wurtzite CdTe (P6_3mc, #186), strained +3% in shear between [11-20] and [1-100] / PET-OMat-S (machine-learned potential) / lowest optical phonon at the zone centre (negative if imaginary) 28.46 cm⁻¹
full-Heusler Co2FeSi, under biaxial strain of +0.75% in the (001) plane / GGA-PBEsol / density of states within about 0.2 eV of the Fermi level 1.169 states/eV per atom / mean Fermi velocity 2.158 10⁵ m/s / spin polarisation near the Fermi level -68.30 % / largest spin moment on one atom 2.727 μB / energy relative to the unstrained cell 1.012 meV/atom / mean in-plane stress, positive in tension 1.683 GPa; vs experiment: unstrained Co2FeSi (L2_1 full Heusler, Fm-3m): ordered moment 2.6 μB (for Fe, 300 K, XMCD at L2)
PtAl6Si2 (P-62m) / GGA-PBEsol (remark: without LO-TO splitting) / top optical phonon 385 cm-1
AlAu2Cu9 (P-3m1, #164) / optPBE-vdW / energy of formation -0.07 eV/atom
As2CdGeIn2Sb2 (Fmm2, #42) / PET-OMat-S+D3(BJ) (machine-learned potential) / volume 30.0 Å³/atom
Cs2POF5 (I4mm) / GGA-PBEsol (remark: doubtful) / hole mass (harmonic mean over directions) 3.303 m_e
4H-CSi (P6_3mc, #186), under biaxial strain of -3.6% in the (0001) plane / r²SCAN / lattice constant a 2.966 Å / lattice constant c 10.14 Å / density 3.447 g/cm³ / mean distance to the nearest neighbour 1.834 Å / shortest distance from C to its first shell of neighbours 1.833 Å / longest distance from C to its first shell of neighbours 1.882 Å; vs experiment: unstrained CSi (4H, P63mc): a = 3.08 Å (may contain about 1 at% Al, X-ray diffraction), density 3.2 g/cm³
AgAuInY (F-43m, #216) / r²SCAN / energy of formation -0.61 eV/atom
AuClINa (R3m, #160) / SevenNet-0 (machine-learned potential) (remark: without LO-TO splitting) / top optical phonon 303 cm-1
TaWCo4 (Cmmm) / r²SCAN (remark: doubtful: it relaxed to a cell whose proportions differ from the given one's by over 8%) / energy of formation 0.01 eV/atom
T′-CuLa2O4 (I4/mmm, #139), under biaxial strain of +1% in the (001) plane / revTPSS / density of states within about 0.2 eV of the Fermi level 0.135 states/eV per atom
Cs2MoOF5 (I4mm), -3.6% biaxial strain in the (001) plane / GGA-PBEsol / lowest optical phonon at the zone centre (negative if imaginary) 43.18 cm⁻¹